Computed values

| Formula | Symmetry | Case | Method | Remark | Result | experimental value |
|---|---|---|---|---|---|---|
| HfZrO4 | Pmmn | - | AM05 | - | mean electron mass 0.86 electron masses | - |
| Mo2NbN3 | P-6 | +1.5% uniaxial strain along [0001], other dimensions held | revTPSS | - | density of states within about 0.2 eV of the Fermi level 0.811 states/eV per atom | - |
| W-Mn compound WMn | No. 221 | - | PBEsol | doubtful: it includes the strain energy of another functional's geometry | energy of formation 0.12 eV per atom | - |
| bismuth tantalum bromide BiTaBr8 | No. 10 | - | optB88-vdW | - | volume 31.8 Å³ per atom | - |
| Ge3C | P-4m2 | - | PBEsol | doubtful | density of states within about 0.2 eV of the Fermi level 0.075 states/eV per atom | - |
| 2H-copper indium oxide | - | -1% biaxial strain in the (0001) plane | PBEsol | doubtful | shortest distance from Cu to its first shell of neighbours 1.839 Å; longest distance from Cu to its first shell of neighbours 1.839 Å | - |
| Al3P2As | P3m1 | - | PBE | - | volume 21.8 Å³ per atom | - |
| indium gallium aluminum nitride InGaAlN3 | No. 156 | +0.75% biaxial strain in the (0001) plane | PBEsol | - | lattice constant a 3.290 Å; lattice constant c 16.02 Å; density 5.607 g/cm³; mean distance to the nearest neighbour 1.951 Å; shortest distance from Ga to its first shell of neighbours 1.926 Å; longest distance from Ga to its first shell of neighbours 1.997 Å | - |
| ordered Mg0.25Cd0.5Hg0.25Se | No. 8 | - | SevenNet-l3i5+D3(BJ) (machine-learned potential) | - | bulk modulus 48 GPa | - |
| ordered In0.5Ga0.5As0.5Sb0.5 | No. 25 | +1.6% biaxial strain in the (100) plane | PET-OMat-S (machine-learned potential) | - | volume 30.5 Å³ per atom | - |
| Pt3CoGe2Si2 | Pm | - | PET-OMat-S (machine-learned potential) | - | volume 15.1 Å³ per atom | - |
| Bi7AsSe4 | No. 156 | - | PBE+D3(BJ) | - | volume 29.0 Å³ per atom | - |
| rhodium metal | No. 227 | - | PET-OMat-S (machine-learned potential) | - | volume 15.0 Å³ per atom | Rh (Fm-3m): volume 13.75 Å³/atom (diffraction) |
| TaGe | F-43m | - | r²SCAN | doubtful: the cell is unstable against strain in DFT | elastic constant C11 111.8 GPa; elastic constant C12 90.65 GPa; elastic constant C44 -6.61 GPa | - |
| PbSnO3 | Pm-3m | at 5 GPa | LDA (VWN) | - | mean electron mass 0.27 electron masses | - |
| rubidium silver chloride RbAgCl2 | No. 164 | - | r²SCAN | - | mean electron mass 0.37 electron masses | - |
| ordered W0.25Mo0.75S2 | No. 25 | - | PBE | doubtful | mean electron mass 0.73 electron masses | - |
| ordered CdS0.25Se0.25Te0.5 | No. 6 | at 0.5 GPa | Stillinger-Weber (force field) | - | volume 29.6 Å³ per atom | - |
| zinc telluride | No. 186 | at 2 GPa | HSE06@PBE | - | theoretical smallest direct gap 2.430 eV | ZnTe (sphalerite, F-43m) at ambient pressure: band gap 2.2 eV |
| rock-salt scandium arsenide | No. 225 | - | LDA | - | bulk modulus 100 GPa | - |
| hafnium niobium nitride HfNb3N4 | No. 166 | at 2 GPa | PBEsol | - | theoretical band gap 0.00 eV | - |
| CdZn2O3 | Imm2 | +0.75% biaxial strain in the (001) plane | PET-MAD-S 1.6 (machine-learned potential) | without LO-TO splitting | top optical phonon 540 cm⁻¹ | - |
| sodium lanthanum hafnium oxide NaLaHf2O6 | No. 38 | - | PBE | - | theoretical band gap 3.72 eV | - |
| Ca2K3SbO6 | No. 70 | -2.4% uniaxial strain along [010] | LDA | - | theoretical band gap 2.76 eV | - |